DFT results

Calculations on a neutral B interstitial (B(i)) in CoSO (P3m1) (supercell of 27 atoms) with rev-vdW-DF2 yield a D(E) averaged from about 0.4 eV below to about 0.4 eV above E_F of 0.626 states/eV per atom. Calculations on a Ti2VCN2(10-10) slab (P-3m1) (film 10.4 angstroms in thickness) with vdW-DF-cx (remark: doubtful) yield a computed band-gap energy of 0.00 eV. Calculations on the (010) surface of TaNbO5 (Cm) (5.8 Å film) with PET-OMat-S (machine-learned potential) yield a surface formation energy of 0.62 J m⁻². Calculations on ZnMn2S4 (Fd-3m) with DFT-PBE yield a lattice constant a of 9.796 Å, a ρ of 4.290 g/cm3, an average distance from each atom to its closest neighbor of 2.330 Å and a mean interatomic distance between zinc and its 4 nearest neighbouring atoms of 2.327 Å. With DFT-PBEsol, we obtain for KFe2As2 (I4/mmm) a lattice constant a of 3.689 Å, a unit-cell parameter c of 13.86 Å, a ρ of 5.293 g/cm3, an average distance from each atom to its closest neighbor of 2.513 Å and a shortest nearest-neighbor distance of 2.308 Å. In experiments on it, a = 3.825, c = 13.785 Å (1.7 K, neutron powder diffraction). Calculations on a Mg atom occupying a Sn lattice site (MgSn) (site 4 of 6) in SiSn (P3m1) (site fraction 1/18) with PET-OMat-S (machine-learned potential) yield a substitution energy E_sub of 1.02 eV. With PET-OMAD-S (machine-learned potential), we obtain for a RhAuPb4(100) slab (I422) (film 7.1 angstroms in thickness) a surface formation energy of 0.45 J m⁻². With DFT-PBEsol, we obtain for a Ge5C(100) slab (I-4m2) (film thickness: 3.7 Å, termination: H) a valence band maximum below the vacuum level of 4.24 eV.